With revPBE, we obtain for the alpha-Ga2O3(0001) surface (R-3c, rhombohedral) (6.7 Å film) a computed band-gap energy of 3.27 eV. In experiments on bulk Ga2O3 (α, corundum, R-3c), the band gap is 5.1 eV.
With r2SCAN, we obtain for the (11-20) surface plane of lithium magnesium hydride (LiMgH3) (R3c, rhombohedral) (5.0 Å film) a computed band-gap energy of 3.49 eV.
With HSE06@PBE, we obtain for In2AlP2As (Imm2) a computed band-gap energy of 1.53 eV.
Calculations on the (0001) surface plane of gallium selenide (Ga2Se3) (P6122, hexagonal) (6.4 Å film) with HSE06@PBE yield a computed band-gap energy of 2.63 eV. Measurements on bulk Ga2Se3 (β, Cc) find a band gap of 1.98 eV (300 K, indirect, optical absorption).
Calculations on SiO2 (Cc) with HSE06@PBE yield a computed band-gap energy of 7.53 eV. As measured, SiO2 (phase not stated) has a band gap of 9.0 eV (indirect).
With LDA, we obtain for the (11-20) surface plane of CoAl intermetallic (R-3m, rhombohedral) (6.8 Å film) a computed band-gap energy of 0.00 eV. As measured, bulk CoAl (Pm-3m) has a band gap of 0 eV (metallic, no gap).
Calculations on the (100) surface of Si2CGe (Pmn21) (6.6 Å film) with PBEsol yield a computed band-gap energy of 0.52 eV.
Calculations on WMoSe2Te2 (Cm) with HSE06@PBE yield a computed band-gap energy of 1.16 eV.
With PBEsol, we obtain for NaLiCO3 (C2/m) a computed band-gap energy of 4.09 eV.
With PBE, we obtain for the CoNiGeSi(001) surface (P21/m, monoclinic) (17.8 Å film) a computed band-gap energy of 0.00 eV.
Calculations on Hf2SnSiO8 (I-4m2, tetragonal) with PBE yield a computed band-gap energy of 3.36 eV.
Calculations on the (010) surface plane of gold oxide (Au2O3) (Fdd2, orthorhombic) (9.6 Å film) with PBEsol yield a computed band-gap energy of 0.20 eV.
Calculations on pseudobrookite-type MgTi2O5 with LDA yield a computed band-gap energy of 2.81 eV. Experimentally, it has a band gap of 3.6 eV (298 K).
With PBEsol, we obtain for ZrSi3C4 (P3m1, trigonal) a computed band-gap energy of 0.52 eV.
Calculations on Fe2PtPdNi8 intermetallic (Pm, monoclinic) with revPBE yield a computed band-gap energy of 0.00 eV.
With PBEsol, we obtain for TiFe3Co2 intermetallic (Cmmm, orthorhombic) (remark: doubtful) a computed band-gap energy of 0.00 eV.
Calculations on zinc aluminum gallium oxide (Zn3AlGaO6) (Pm, monoclinic) with HSE06 yield a computed band-gap energy of 2.94 eV.
With HSE06@PBE, we obtain for the (11-20) surface plane of cadmium mercury zinc sulfide (CdHgZnS3) (P3m1, trigonal) (8.2 Å film) a computed band-gap energy of 2.30 eV.
With HSE06@PBE, we obtain for Pb2GeSi3C6 (P31m, trigonal) a computed band-gap energy of 2.07 eV.
With r2SCAN, we obtain for a two-dimensional (2D) nanosheet of ordered InTe0.5Se0.5 (P63mc, hexagonal) (3 layers) a computed band-gap energy of 0.92 eV.
Calculations on the WZ InP(10-10) surface (7.1 Å film) with HSE06@PBE yield a computed band-gap energy of 1.90 eV. In experiments on InP (P63mc), the band gap is 1.42 eV (nanostructure, 300 K, photoluminescence).
With WC, we obtain for the TiNbCN(110) surface (P4/mmm, tetragonal) (6.6 Å film) a computed band-gap energy of 0.00 eV.
With PBEsol, we obtain for Ga2AlSb3 (P3m1) (remark: doubtful: the gap is so narrow that the bands may be crossed or inverted) a computed band-gap energy of 0.08 eV.
Calculations on gahnite (ZnAl2O4) with r²SCAN+D3(BJ)-ATM yield a computed band-gap energy of 4.82 eV.
With r²SCAN+rVV10, we obtain for a two-dimensional (2D) nanosheet of SnSb2Se2Te2 (R3m, rhombohedral) (1 layer) a computed band-gap energy of 0.57 eV.
Calculations on In6PAs5 (Pm, monoclinic) with HSEsol yield a computed band-gap energy of 0.42 eV.
With PBEsol+D3(BJ), we obtain for bismuth arsenide (BiAs7) (R3m, rhombohedral) a computed band-gap energy of 0.00 eV.
With PBEsol, we obtain for chalcopyrite CdSiAs2 (I-42d) a computed band-gap energy of 0.60 eV. In experiments on CdSiAs2 (I-42d), the band gap is 1.6 eV.
With PBE, we obtain for the (100) surface of RuCuAl4 (P4/nmm) (6.2 Å film) a computed band-gap energy of 0.00 eV.
With r²SCAN+rVV10, we obtain for a sheet of In2SeS (R3m) (3 layers) a computed band-gap energy of 1.28 eV.
With LDA, we obtain for titanium nickel silicide (TiNiSi2) (Pmn21, orthorhombic) a computed band-gap energy of 0.00 eV.
With HSEsol, we obtain for a slab model of the (001) surface of ytterbium telluride (YbTe) (about 12 Å thick, with Cd for the outermost Yb) a computed band-gap energy of 0.00 eV.